PBE run on TiSnO4 in Pmma finished: average volume per atom = 27 Å³ per atom
PBEsol run on TlGaTe2 (thallium gallium telluride), 2D form finished: a = 4.192 Å, average nearest-neighbor distance = 2.694 Å, geometric thickness (center to center of the outermost atoms) = 5.330 Å, d_min(Te–first shell) = 2.709 Å, maximum first-shell Te–neighbour separation r_max = 2.851 Å
BLYP run on wurtzite HgTe in P63mc, +2.4% biaxial strain in the (11-20) plane, other dimensions held finished: lowest zone-center optical phonon frequency (negative if imaginary) = 23.22 cm^-1
optB88-vdW run on Sn2ZrSe3Te3 in P3m1 finished: DOS near E_F (about ±0.2 eV) = 0.308 states/eV per atom
MACE-MPA-0 (machine-learned potential) run on Mg2PCl in R3m, -2.4% biaxial strain in the (0001) plane (remark: without LO-TO splitting) finished: highest phonon wavenumber at q = 0 (without LO–TO splitting) = 413 cm^-1
LDA run on ordered Sn0.625Ge0.375O in Imm2 (remark: doubtful: the gap is so narrow that the bands may be inverted) finished: conduction-band effective mass = 0.25 m_0
PET-MAD-S 1.6 (machine-learned potential) run on villiaumite (sodium fluoride) finished: average volume per atom = 12 Å³ per atom [lab value: volume = 12.44 Å³/atom (303 K, diffraction)]
HSE06@PBE run on Zn2SiO4 in I-42d finished: calculated band-gap energy = 4.5 eV [lab value: Zn2SiO4 (willemite, R-3): band gap = 5.4 eV]